With r²SCAN, we obtain for Ba2PtCu (R3m) a formation energy of -0.49 eV/atom. With r²SCAN, we obtain for TaTiRu10 (Imm2) a formation energy of -0.11 eV/atom. With r2SCAN+SOC, we obtain for In2BNSb2 (Cm) a formation energy of 0.08 eV/atom. Calculations on AlGa2As2Sb (P3m1) with SCAN yield a volume of 24.9 Å³/atom. With LAK, we obtain for SrRu2SiP (I4mm) a volume of 18.5 Å³/atom. With DD-RSH-CAM, we obtain for LuTaO4 (P2/c) (+2.4% uniaxial strain along [010], other dimensions held) a theoretical smallest direct gap of 7.411 eV. Calculations on ZrRu2In (Cmmm) with GGA-PBEsol yield a density of states within about 0.4 eV of the Fermi level of 0.721 states/eV per atom and a highest zone-centre vibration of the computed cell of 233.4 cm⁻¹. With GGA-PBEsol, we obtain for CN (Pnnm) (+1% biaxial strain in the (010) plane) a volume of 6.2 Å³/atom. With HSEsol+SOC, we obtain for Ga3AlPBiAs2 (Pm) (remark: doubtful: it includes the strain energy of another functional's geometry) an energy of mixing from Ga3AlPAs3 and Ga3AlPBi3 in the Pmm2 structure of 36.05 meV/atom. Calculations on Sc2SiAl (Pmma) (on the lattice of Sc2GaAl) with LDA yield a density of states within about 0.2 eV of the Fermi level of 0.849 states/eV per atom. As measured, MoGe2 (Pnma) has a volume of 15.65 Å³/atom (diffraction). With GGA-PBEsol, we obtain for MoGe2 (Fddd) (remark: doubtful: it relaxed to a cell whose proportions differ from the given one's by over 8%) a volume of 14.9 Å³/atom. Calculations on Be2SnGeP4 (I-4) with WC (remark: doubtful: it includes the strain energy of another functional's geometry) yield a formation energy of -0.25 eV/atom. With GGA-PBEsol, we obtain for Cu2SiO4 (I-42d) a density of states within about 0.4 eV of the Fermi level of 0.811 states/eV per atom, a spin polarisation near the Fermi level of -27.68 % and a largest spin moment on one atom of 0.401 μB. With HSE06, we obtain for ScPt2In (Fm-3m) a density of states within about 0.2 eV of the Fermi level of 0.341 states/eV per atom and a mean Fermi velocity of 9.512 10⁵ m/s. Calculations on ZrVCSi (P-3m1) (on the lattice of TiVCSi) with rSCAN yield a density of states within about 0.2 eV of the Fermi level of 0.378 states/eV per atom. With PET-MAD-S 1.6 (machine-learned potential), we obtain for NbNiPt (C2/c) a lowest optical phonon at the zone centre (negative if imaginary) of 95.84 cm⁻¹. With LDA, we obtain for Zr2Sn (I4/mcm) a lowest optical phonon at the zone centre (negative if imaginary) of 74.73 cm⁻¹. With RPA@r2SCAN, we obtain for Mo3WN2 (Pmm2) an energy of mixing from Mo2N and W2N in the Pmmn structure of -8.680 meV/atom. Calculations on Li3NbSe2Te2 (Cmm2) with HSE06 yield a theoretical band gap of 2.49 eV. With r²SCAN, we obtain for BaHgSe2 (Amm2) (+1% uniaxial strain along [100]) a longest distance from Se to its first shell of neighbours of 2.658 Å and a mean transverse strain of -0.265 %. Calculations on AgInC4N4 (P-43m) with r²SCAN yield a lattice constant a of 6.402 Å, a density of 2.068 g/cm³, a mean distance to the nearest neighbour of 1.362 Å, a shortest distance from Ag to its first shell of neighbours of 2.239 Å and a longest distance from Ag to its first shell of neighbours of 2.239 Å. Measurements on Ag2O (Pn-3m) find a volume of 17.50 Å³/atom (diffraction). With MACE-MPA-0 (machine-learned potential), we obtain for Ag2O (P42/mnm) a volume of 16.7 Å³/atom. With SCAN, we obtain for VWO5 (Amm2) a density of states within about 0.2 eV of the Fermi level of 0.192 states/eV per atom, a spin polarisation near the Fermi level of 85.57 % and a largest spin moment on one atom of 0.976 μB. With GGA-PBEsol, we obtain for VS (Pnma) (+0.5% biaxial strain in the (001) plane) (remark: without LO-TO splitting) a highest zone-center phonon of 410 cm-1.